rock-salt AgCl (Fm-3m, #225); DFT (r2SCAN); arithmetic mean of the Voigt and Reuss shear moduli 7.99 GPa; E_Hill 22.79 GPa; elastic constant C11 70.70 GPa; elastic constant C12 41.34 GPa; elastic constant C44 5.19 GPa; VRH Poisson's ratio 0.426; vs experimental value: shear modulus = 7.1 GPa, Young's modulus = 20 GPa, C11 = 60 GPa (single crystal, 298 K), C12 = 36.11 GPa (NaCl type, single crystal, 300 K), C44 = 6.25 GPa (NaCl structure, single crystal, 298 K), Poisson's ratio = 0.414 (isotropic average of measured elastic constants)
SrPbP (P4/nmm), at 1.5 GPa; hybrid DFT (HSE06); frequency of the lowest Γ-point optical mode (negative values denote imaginary frequencies) 42.02 cm⁻¹